{"formula": "orthorhombic SrSc2S3O", "sg": "Cmc21", "xc": "HSE06 hybrid DFT", "maximum first-shell Sr–neighbour separation r_max [Å]": 3.108}
{"formula": "cubic ordered SrTe0.75S0.25", "sg": "Pm-3m", "case": "ε_[001] = +1%, uniaxial", "xc": "DFT (PBEsol)", "volume [Å³ per atom]": 34}
{"formula": "hexagonal molybdenum disilicide", "case": "ε_[0001] = +1.5%, uniaxial", "xc": "r2SCAN meta-GGA", "E_strain [meV atom⁻¹]": 3.343, "stress along the uniaxial loading direction (positive for tension) [GPa]": 5.392}
{"formula": "rhombohedral CaZrN2", "sg": "R-3m", "case": "ordered P2/m structure with 50% unlike-atom pairs", "xc": "PET-OMAD-S (machine-learned potential)", "ΔE relative to the R-3m configuration [meV atom⁻¹]": -0.068}
{"formula": "TiSi2", "sg": "P6422", "xc": "r2SCAN meta-GGA", "second-order elastic constant C33 [GPa]": 420.1, "second-order elastic constant C44 [GPa]": 96.73, "isotropic Poisson ratio (VRH)": 0.169, "vL (polycrystal) [km s⁻¹]": 8.842, "transverse elastic wave velocity in the polycrystal [km s⁻¹]": 5.578, "θD from elastic constants [K]": 758.3, "observed": "TiSi2 (Fddd): Poisson's ratio 0.24, longitudinal speed of sound 8.629 km/s (single crystal, Hill average of Nakamura's measured single-crystal elastic constants), transverse speed of sound 5.34 km/s (at room temperature, from the elastic constants, on a single crystal), Debye temperature 662 K (single crystal, calorimetric, T^3 term of the specific heat)"}
{"formula": "rhombohedral TaTiNbW4Cr", "sg": "R-3m", "case": "ordered R-3m structure with 0% unlike-atom pairs", "xc": "OFR2", "calculated band-gap energy [eV]": 0.0}
{"formula": "tetragonal ordered Ga0.8Al0.2As", "sg": "I-4", "case": "(001) in-plane biaxial strain of +1.5%", "xc": "DFT-LDA", "conduction-band effective mass [m_e]": 0.04}
{"formula": "HfZrNi2Au", "sg": "Cmmm", "xc": "HSE06 hybrid DFT", "DOS near EF (about ±0.2 eV) [states/eV per atom]": 0.341}